Computed values

## Cl4 Rb1 S1 Ta1 [C2, No. 5]
LDA results
electron effective mass: 1.06 m_e

## CsFeF6 [R-3m]
WC results
hole mass (harmonic mean over directions): 5.896 m_e
elastic constant C11: 21.61 GPa
elastic constant C12: 8.83 GPa
elastic constant C13: 5.60 GPa
elastic constant C33: 30.79 GPa
elastic constant C44: -0.86 GPa

## Ir2 Mn1 Sc2 Sn1 [P-3m1, No. 164]
MACE-MPA-0 (machine-learned potential) results
shear modulus (Hill average): 44.31 GPa
Young's modulus (Hill average): 118.0 GPa
elastic constant C11: 208.4 GPa
elastic constant C12: 78.00 GPa
elastic constant C13: 64.90 GPa
elastic constant C33: 215.0 GPa

## β-NiMn, +1.5% [111] uniaxial strain
r2SCAN results
volume: 12.6 Å³/atom
experimental value: unstrained NiMn (Pm-3m): volume 13.23 Å³/atom (diffraction)

## Au2 Mg1 Zn1 [P4/mmm, No. 123]
PBEsol results
remark: without LO-TO splitting
highest zone-center phonon: 251 cm-1

## Cd2 S1 Se4 Te1 Zn4 [P1, No. 1], using the Mg2Zn4Se4STe cell parameters
HSE06 results
calculated smallest direct gap: 2.274 eV

## Al2 S1 Te2 [P1, No. 1]
vdW-DF-cx results
remark: doubtful: it includes the strain energy of another functional's geometry
energy of mixing from Al2Te3 and Al2S3 in the Cc structure: 38.97 meV/atom

## In3 Se1 [R-3m, No. 166]
LAK results
calculated band gap: 0.00 eV

## S4 Se1 Zn5 [R3m, No. 160]
r2SCAN results
lattice constant a: 3.849 Å
lattice constant c: 47.17 Å
density: 4.396 g/cm³
mean distance to the nearest neighbour: 2.342 Å

## C2 Lu4 P1 Sn1 [P-6m2, No. 187]
r2SCAN results
bulk modulus: 93 GPa

## C3 N6 Sc2 [C2/m, No. 12]
r2SCAN results
formation energy: -0.84 eV/atom

## rock-salt SnTe, under biaxial strain of +2% in the (111) plane, other dimensions fixed
HISS+SOC results
energy relative to the unstrained cell: 2.602 meV/atom
mean in-plane stress, positive in tension: 1.378 GPa